{"compound": "orthorhombic SnSi₂O₆", "space_group": "C222", "method": "rigid-ion Morse (force field)", "volume [Å³/atom]": 16.8}
{"compound": "Ta2NbRu3", "space_group": "P4/mmm", "method": "PBE", "volume [Å³/atom]": 16.1}
{"compound": "B2 ruthenium aluminide", "space_group": "Pm3̄m", "method": "PW91", "volume [Å³/atom]": 13.6, "experimental value": "volume = 13.39 Å³/atom (diffraction)"}
{"compound": "Ta3Ti", "space_group": "Cmmm", "method": "EAM (force field)", "volume [Å³/atom]": 18.0}
{"compound": "monoclinic AlGaCl₆", "space_group": "C2", "method": "PBEsol+D3", "volume [Å³/atom]": 21.6}
{"compound": "orthorhombic CoNiGeSi", "space_group": "Pmn2₁", "method": "PET-OMat-S (machine-learned potential)", "volume [Å³/atom]": 12.7}
{"compound": "ScGaN2", "space_group": "R-3m", "method": "PBE", "volume [Å³/atom]": 10.7}
{"compound": "monoclinic BiSbTe₃", "space_group": "C2/m", "method": "PET-OMat-S+D3(BJ) (machine-learned potential)", "volume [Å³/atom]": 32.8}
{"compound": "rhombohedral Co₂TiSnO₆", "space_group": "R3", "method": "r2SCAN", "volume [Å³/atom]": 10.8}
{"compound": "In2GaAlSb3As", "space_group": "Pm", "method": "LDA", "volume [Å³/atom]": 29.4}
{"compound": "AuZn", "space_group": "R-3m", "method": "AM05", "volume [Å³/atom]": 15.3, "experimental value": "AuZn (Pm-3m): volume = 16.23 Å³/atom (diffraction)"}
{"compound": "α-cristobalite silicon dioxide", "method": "SevenNet-0+D3(BJ) (machine-learned potential)", "volume [Å³/atom]": 13.9, "experimental value": "volume = 14.27 Å³/atom (diffraction)"}